Computed values

According to DFT-PBE, Y₆TaNbO₁₄ (yttrium tantalum niobium oxide) [C2/m] (+1.5% biaxial strain parallel to (010), zero out-of-plane strain) has a calculated smallest direct gap of 3.094 eV.
According to DFT-PBEsol, CsTe₂O₆ [R3̄m] ((112̄0) plane strained biaxially by +1%) has a calculated smallest direct gap of 0.461 eV. Measurements on unstrained CsTe2O6 (R-3m) find a band gap of 1.36 eV (powder, diffuse reflectance).
At the GW (G0W0@LDA) level, titanium orthosilicate [F4̄3m] shows a calculated smallest direct gap of 7.415 eV.
According to GW (G0W0@PBE), 2H-tungsten(IV) selenide ([11̄00], [0001] shear strain component = +4.5%) has a calculated smallest direct gap of 2.026 eV. In experiments on unstrained WSe2 (2H, P63/mmc), the smallest direct gap is 1.78 eV (single crystal, 117 K, A exciton series limit, n = 2 to 5, thickness above 200 nm, exciton absorption series).
At the HSE06@PBE level, lithium bismuthate [R3̄c] shows a calculated smallest direct gap of 1.522 eV. Measurements on LiBiO3 (Pccn) find an optical gap of 1.8 eV (diffuse reflectance).
According to DFT-HSE06, InGaAsP [Pmm2] has a calculated smallest direct gap of 0.876 eV.
According to HSEsol, Cd2STe [R3m] has a calculated smallest direct gap of 0.783 eV.
According to HSE06@PBE, Ga2PAs [Cm] (+3% uniaxial strain along [100], other dimensions held) has a calculated smallest direct gap of 1.540 eV. When GaP0.5As0.5 (alloy, F-43m) is measured, the smallest direct gap is 2.04 eV (polycrystal, 1e+17 carriers per cm³, 300 K, electroreflectance).
At the DFT-r2SCAN level, Ga₃P₂Sb [P3m1] (remark: doubtful: the gap is so narrow that the bands may be crossed or inverted) shows a calculated smallest direct gap of 0.112 eV. Experiment gives Ga3P2Sb (alloy, F-43m) a band gap of 1.7 eV (film, spectroscopic ellipsometry).
At the DFT-PBEsol level, a sheet of Sn5S9Se (+3% biaxial strain in its plane) shows a calculated smallest direct gap of 1.228 eV.
According to DFT-HSE06, La₅ScO₉ (lanthanum scandium oxide) [R3] has a calculated smallest direct gap of 5.453 eV.
At the GFN1-xTB (tight binding) level, 15R-carborundum shows a calculated smallest direct gap of 3.116 eV. Experimentally, SiC (3C, F-43m) has a smallest direct gap of 5.8 eV (X5v-X1c critical point transition, assigned with band calculation, reflectivity).
At the HSE06@PBE level, Cd4S3Te [Cm] (at 4 GPa) shows a calculated smallest direct gap of 1.244 eV.
According to DFT-r2SCAN, Ruddlesden-Popper Ba2PbO4 [I4/mmm] (at 5 GPa) has a calculated smallest direct gap of 2.103 eV.
At the GW (G0W0@PBE) level, cubic perovskite CsCaF3 [Pm-3m] shows a calculated smallest direct gap of 10.53 eV.
At the DFT (LDA) level, h-boron nitride shows a calculated smallest direct gap of 3.386 eV. When BN (hexagonal (h-BN), P63/mmc) is measured, the smallest direct gap is 6.4 eV (film, 300 K, photocurrent spectroscopy).
At the GFN1-xTB (tight binding) level, beta-trisilicon tetranitride [P6₃/m] (uniaxial [0001] strain of +0.8%) shows a calculated smallest direct gap of 5.284 eV. As measured, unstrained Si3N4 (cubic spinel, Fd-3m) has a band gap of 4.8 eV (powder, soft X-ray absorption and emission spectroscopy).
At the HSE06@PBE level, 2H-stannic sulfide ((0001) plane strained biaxially by +0.5%) shows a calculated smallest direct gap of 2.402 eV. Experimentally, unstrained SnS2 (CdI2 type (C6), P-3m1) has a smallest direct gap of 2.88 eV (direct transition, optical absorption).
According to GLLB-SC, Cs2CuInBr6 [I4/mmm] (+1.5% biaxial strain in the (110) plane) has a calculated smallest direct gap of 2.220 eV.
At the HSE06@PBE level, Ca₃PbF₈ (calcium lead fluoride) [P4/mmm] shows a calculated smallest direct gap of 6.058 eV.
At the DFT-PBE level, Sn4S2SeTe [Pmm2] shows a calculated smallest direct gap of 0.353 eV.
At the r2SCAN+rVV10 level, WMoO₄ (tungsten molybdenum oxide) [Cm] (under 1 GPa pressure) shows a calculated smallest direct gap of 1.509 eV.
According to WC, InGa₂Al₂N₅ (indium gallium aluminum nitride) [R3m] (-2.4% biaxial strain parallel to (112̄0), zero out-of-plane strain) has a calculated smallest direct gap of 1.197 eV.
According to HSE06@PBE, anatase hafnium(IV) oxide has a calculated smallest direct gap of 6.453 eV. In experiments on HfO2 (phase not stated), the smallest direct gap is 5.9 eV.
According to HSE06@PBE, In₅AlN₆ (indium aluminum nitride) [Cm] (under 7.5 GPa pressure) has a calculated smallest direct gap of 1.295 eV.
According to DFT-PBE, wurtzite gallium monophosphide has a calculated smallest direct gap of 1.279 eV. In experiments on GaP (P63mc), the band gap is 2.19 eV (nanostructure, film, 10 K, photoluminescence excitation).
At the HSE06@PBE level, Ga₃PO₇ [R3m] ((0001) plane strained biaxially by +3%) shows a calculated smallest direct gap of 4.507 eV.
According to rev-vdW-DF2, molybdic anhydride-II has a calculated smallest direct gap of 2.632 eV. In the lab, MoO3 (orthorhombic alpha-MoO3, Pnma) shows a smallest direct gap of 3.2 eV (nanostructure, diffuse reflectance spectroscopy).
At the SCAN level, a sheet of Ge2NCl (+2% biaxial strain in its plane) shows a calculated smallest direct gap of 1.403 eV.
At the DFT-PBE level, WSO₆ [I4/mmm] (under 7.5 GPa pressure) shows a calculated smallest direct gap of 1.125 eV.
According to GLLB-SC, SnGe₂Te₃ [Cm] has a calculated smallest direct gap of 0.860 eV.
At the DFT-PBE level, Y₃Ge₆N₁₁ [P4bm] shows a calculated smallest direct gap of 2.955 eV.